DFT results

MACE-MPA-0 (machine-learned potential) predicts that ZnIn2HfO6 [No. 146] has a volume of 13 Å³ per atom.
RPA@r²SCAN gives Cr2Tl [No. 139] (remark: doubtful: it includes the strain energy of another functional's geometry) an energy of formation of 0.5 eV per atom.
PET-OMAD-S (machine-learned potential) predicts that CaHfSb [No. 129] has an elastic constant C44 of 30.13 GPa, a Poisson's ratio (Hill average) of 0.279, a longitudinal speed of sound in a polycrystal of 3.722 km/s, a transverse speed of sound in a polycrystal of 2.060 km/s and an elastic Debye temperature of 232.6 K.
AM05 gives CsPbSb [No. 186] a volume of 43 Å³ per atom.
hybrid DFT (HSE06) predicts that Ba2InRh3O8 [No. 160] has a calculated band gap of 3.0 eV.
WC gives Nb3Ru [No. 225] a density of states within about 0.2 eV of the Fermi level of 0.571 states/eV per atom and a mean Fermi velocity of 5.348 10⁵ m/s.
EAM (force field) gives D019 WCo3 [P63/mmc] (+3% biaxial strain in the (10-10) plane) a volume of 12 Å³ per atom. As measured, unstrained WCo3 (P63/mmc) has a volume of 11.69 Å³/atom (diffraction).
DFT (PBEsol) gives Fr2Ga2P2O [C2/m] an energy of formation of -0.8 eV per atom.
PET-OMAD-S (machine-learned potential) predicts that SrIrPdGa2 [I-4m2] has an energy of formation of -0.6 eV per atom.
BEEF-vdW gives MgZn3S3Se [No. 8] a volume of 22 Å³ per atom.
r²SCAN+D3(BJ) gives GeTiO4 [No. 9] (lattice fixed to that of GeSiO4) (remark: without LO-TO splitting) a top optical phonon of 1027 cm⁻¹.
DFT (PBEsol) predicts that TaCu [No. 187] has an energy of formation of 0.3 eV per atom.
DFT (r2SCAN) predicts that SrCuO2 [No. 123] (lattice fixed to that of CaCuO2) has a net moment of 0.0 μB per atom.
DFT (r2SCAN) gives Mg3Al [No. 225] a volume of 20 Å³ per atom.
DFT-LDA predicts that Hf4S3Se3Te2 [No. 156] (remark: doubtful: it includes the strain energy of another functional's geometry) has an energy of formation of -1.3 eV per atom.
DFT (PBEsol) predicts that CdRhF6 [No. 148] has a density of states within about 0.2 eV of the Fermi level of 0.844 states/eV per atom, a spin polarisation near the Fermi level of -97.01 % and a largest spin moment on one atom of 0.580 μB.
PET-OMat-S (machine-learned potential) gives Ga3AsBi2 [No. 36] an energy of formation of 0.0 eV per atom.
hybrid DFT (HSE06) gives Y2ZrP3 [I4/mmm] (-0.5% biaxial strain in the (001) plane) (remark: without LO-TO splitting) a top optical phonon of 338 cm⁻¹.
DFT (r2SCAN) predicts that TaNbSb2 [No. 25] has an energy of formation of -0.1 eV per atom.
DFT (PBEsol) predicts that Mg3CdS4 [No. 215] (uniaxial strain ∥ [001]: -0.75%) has a volume of 23 Å³ per atom.
DFT (r2SCAN) gives Sn2PbSi5 [No. 111] (uniaxial strain ∥ [001]: -2.25%) a lattice constant a of 5.958 Å, a lattice constant c of 5.758 Å, a density of 4.752 g/cm³, a mean distance to the nearest neighbour of 2.479 Å, a shortest distance from Sn to its first shell of neighbours of 2.588 Å and a longest distance from Sn to its first shell of neighbours of 2.588 Å.
HSEsol gives SrPtCuZn [No. 160] (uniaxial strain ∥ [1-100]: +2.4%) a density of states within about 0.2 eV of the Fermi level of 0.350 states/eV per atom, a mean Fermi velocity of 7.039 10⁵ m/s, an energy relative to the unstrained cell of 3.295 meV/atom and a uniaxial stress, positive in tension of 2.022 GPa.
mBJ predicts that Al5AsSb4 [No. 82] has a hole mass (harmonic mean over directions) of 0.246 m_e.
mBEEF gives Ti4GaSn [No. 187] ((11-20) biaxial strain, ε = -4.5%) a volume of 16 Å³ per atom.
HSE03 gives RuCoNiAl3 [No. 99] ((110) biaxial strain, ε = -1%) a density of states within about 0.2 eV of the Fermi level of 0.217 states/eV per atom, an energy relative to the unstrained cell of 3.269 meV/atom and a mean in-plane stress, positive in tension of -4.466 GPa.
SevenNet-l3i5 (machine-learned potential) gives CaIrAs [No. 187] a bulk modulus of 73 GPa.
hybrid DFT (HSE06) predicts that TiAgGa [No. 129] has a calculated band gap of 0.0 eV.
PBEsol+D3 gives cubic rubidium magnesium trichloride ((110) biaxial strain, ε = -1%) a lowest optical phonon at the zone centre (negative if imaginary) of 81.51 cm⁻¹.
DFT (PBEsol) predicts that Zn8Sn3GeO16 [No. 8] has a highest zone-centre vibration of the computed cell of 699.6 cm⁻¹ and an energy of mixing from Zn2GeO4 and Zn2SnO4 in the Imma structure of 0.961 meV/atom.
hybrid DFT (HSE06) gives Hf6PtAl2 [No. 189] a density of states within about 0.2 eV of the Fermi level of 0.565 states/eV per atom.
DFT (r2SCAN) gives Mg2AgAlSe4 [No. 121] ((001) biaxial strain, ε = +1.6%) a strain normal to the (001) plane of -2.398 %.
HSE06+D3 predicts that nitrogen monosulfide [No. 14] (at p = 6 GPa) has a density of 2.766 g/cm³, a mean distance to the nearest neighbour of 1.618 Å, a shortest distance from S to its first shell of neighbours of 1.618 Å, a longest distance from S to its first shell of neighbours of 1.624 Å and a change in volume of -24.09 %. In experiments on NS (polymeric (NS)x, P21/c) at ambient pressure, the density is 2.19 g/cm³.